| formula | symmetry | theory | V/N [A^3/atom] | lab value |
|---|---|---|---|---|
| orthorhombic Ta$_{2}$C | Pbcn, No. 60 | r²SCAN | 14 | Ta2C (P-3m1): volume = 13.77 Å³/atom (293 K, diffraction) |
| CsCl-type NiSi | - | r²SCAN | 11 | NiSi (Pnma): volume = 12.09 Å³/atom (diffraction) |